According to SevenNet-l3i5 (machine-learned potential), Cu3Co3OsNb (space group No. 115) has a shear modulus (Hill average) of 42.64 GPa, a Young's modulus (Hill average) of 119.0 GPa, an elastic constant C11 of 232.1 GPa, an elastic constant C12 of 182.1 GPa, an elastic constant C13 of 167.0 GPa and an elastic constant C33 of 214.8 GPa. According to PW91+SOC, AgTi (space group No. 187) (at 7.5 GPa) has a density of states within about 0.2 eV of the Fermi level of 1.187 states/eV per atom and a mean Fermi velocity of 2.783 10⁵ m/s. At the GGA-PBE level, Sc4GaN5 (space group No. 87) (on the lattice of InSc4N5) shows a computed band gap of 0.65 eV. At the GGA-PBE level, Mg3SSeTe (space group No. 156) shows an elastic constant C13 of 27.66 GPa, an elastic constant C33 of 76.01 GPa, an elastic constant C44 of 12.83 GPa, a longitudinal speed of sound in a polycrystal of 4.540 km/s, a transverse speed of sound in a polycrystal of 2.248 km/s and an elastic Debye temperature of 247.9 K. At the MACE-MPA-0+D3(BJ) (machine-learned potential) level, quartz (SiO2) (space group No. 154) shows a volume of 12.6 Å³/atom. As measured, it has a volume of 12.55 Å³/atom (diffraction). At the revPBE level, Al12MoCrTi2 (space group No. 123) (+2.25% uniaxial strain along [100]) shows a net magnetic moment of 0.11 μB/atom. At the GGA-PBE level, AlGaP2 (space group No. 160) shows a bulk modulus of 80 GPa. According to GGA-PBEsol, WC-type CrC (-3% biaxial strain in the (0001) plane) has a strain normal to the (0001) plane of 1.603 %. According to PW91, LaYAl2O6 (space group P4/mmm) (+1.5% biaxial strain in the (001) plane) has a volume of 10.8 Å³/atom. At the GGA-PBE level, AlGa3O6 (space group No. 8) (at 8 GPa) shows a volume of 10.2 Å³/atom. According to DFT-LDA, W3MoS8 (space group P-6m2) (remark: doubtful: it includes the strain energy of another functional's geometry) has a formation energy of -1.13 eV/atom. At the WC level, Al2Ag2Co (space group No. 166) (spins alternating (11-20) planes) (remark: doubtful: it includes the strain energy of another functional's geometry) shows an energy relative to the ferromagnetic start of 17.54 meV per Co atom. According to DFT-LDA, FeVP2S6 (space group No. 5) has a largest spin moment on one atom of 2.857 μB. At the DFT-LDA level, ZrGe2SiO8 (space group No. 71) shows an energy relative to the Cmm2 order of 8.288 meV/atom. At the PBE+D3(BJ) level, AgLiF4 (space group No. 14) (+4.5% uniaxial strain along [100], other dimensions held) (remark: doubtful) shows a mean electron effective mass of 3.66 m_e. At the rev-vdW-DF2 level, NbTaS4 (space group No. 187) (+2.4% biaxial strain in the (0001) plane) shows a volume of 19.5 Å³/atom. According to PW91, L21 Co2FeGe has a net magnetic moment of 1.40 μB/atom. In experiments on Co2FeGe (Fm-3m), the saturation moment per atom is 1.525 μB (polycrystal, magnetometry). At the PBEsol+D3 level, HgCd3Te4 (space group No. 156) shows a computed smallest direct gap of 0.210 eV. When Cd0.75Hg0.25Te (alloy, F-43m) is measured, the optical gap is 1.03 eV (film, electrodeposited, annealed at 300 C, optical absorption). According to PET-OMAD-S+D3(BJ) (machine-learned potential), MoWSe3Te (space group No. 156) (-1.2% biaxial strain in the (0001) plane) has a volume of 19.4 Å³/atom. According to MACE-MPA-0 (machine-learned potential), SnZnAc2 (space group No. 225) (+1% biaxial strain in the (001) plane) has a volume of 32.8 Å³/atom. At the GGA-PBE level, PbZrSr2O6 (space group No. 99) shows a mean electron effective mass of 0.23 m_e. According to GGA-PBE, an atomically thin sheet of TlI has a mean electron effective mass of 0.29 m_e. At the DFT-LDA level, Sn2InAg (space group No. 187) shows a volume of 24.7 Å³/atom. At the DFT-LDA level, Hf3ZrN4 (space group No. 12) (remark: doubtful: it includes the strain energy of another functional's geometry) shows a formation energy of -2.21 eV/atom. At the GGA-PBEsol level, SnTiSr2O6 (space group No. 87) shows a lattice constant a of 5.581 Å, a lattice constant c of 8.023 Å, a density of 5.817 g/cm³ and a mean distance to the nearest neighbour of 2.093 Å. According to GGA-PBE, Sc2Ru3Ni3C2 (space group P-4m2) has a lowest optical phonon at the zone centre (negative if imaginary) of 63.84 cm⁻¹. According to PET-OMat-S+D3(BJ) (machine-learned potential), an atomically thin sheet of Pt3SeS5 (+2.25% biaxial strain in its plane) has an energy relative to the unstrained cell of 11.38 meV/atom and a mean in-plane stress, positive in tension of 2.111 N/m. According to PBE+D3, an atomically thin sheet of GaIn3Te2Se2 (+1% uniaxial strain in its plane, at right angles to a shortest lattice vector) has a computed band gap of 1.28 eV. According to MACE-MPA-0 (machine-learned potential), MoWO6 (space group No. 103) (-2.4% biaxial strain in the (001) plane, other dimensions held) has a lowest optical phonon at the zone centre (negative if imaginary) of -65.40 cm⁻¹. According to GGA-PBEsol, ZrSiO4 (space group No. 65) has a hole mass (harmonic mean over directions) of 1.676 m_e. According to r²SCAN, VHfO4 (space group No. 113) (remark: doubtful: it includes the strain energy of another functional's geometry) has a formation energy of -3.21 eV/atom. According to PBE+D3(BJ), PtHfS4 (space group No. 10) has a hole mass (harmonic mean over directions) of 0.574 m_e.